Computed values

Task: estimate the r2SCAN result for KCuI₂ in I4̄2d, No. 122.
Answer: E_f -1.01 eV atom⁻¹

Q: What does rVV10 give for thallium fluoride in P4/nmm, No. 129 (pressure: 1.5 GPa)?
A: The computed minimum direct energy gap is 2.638 eV.

Task: estimate the r2SCAN result for Ba₂IrO₄ in I4/mmm, No. 139.
Answer: unit cell dimension a 4.011 Å, lattice constant c 13.35 Å, crystal density 8.208 g cm⁻³, average distance from each atom to its closest neighbor 2.213 Å, shortest center-to-vertex distance in the O coordination polyhedron 2.005 Å and longest O bond length in the first coordination shell 2.060 Å
Experimentally, Ba2IrO4 (I4/mmm) has a = 4.03, c = 13.333 Å (K2NiF4-type layered perovskite, tetragonal).

Task: estimate the r2SCAN result for GeHfO4 in C2221.
Answer: CBM effective mass 0.69 m_0

Q: What does vdW-DF-cx give for beta-cristobalite silica in I4̄2d, No. 122?
A: The computed electronic band gap is 6.04 eV.
Experimentally, SiO2 (phase not stated) has a band gap of 9.0 eV (300 K).

Task: estimate the WC result for Na₂H₂S in C2/c, No. 15.
Answer: computed minimum direct energy gap 3.735 eV

Task: estimate the r2SCAN result for RuGe in P6/mmm, No. 191 (in the FeGe lattice).
Answer: average distance from each atom to its closest neighbor 2.502 Å and mean distance between the ruthenium site and the 10 closest atoms 2.504 Å

Q: What does PBEsol give for Cu2InAlS2Se2 in P1?
A: The vt (polycrystal) is 2.397 km/s and the θD^el is 290.6 K.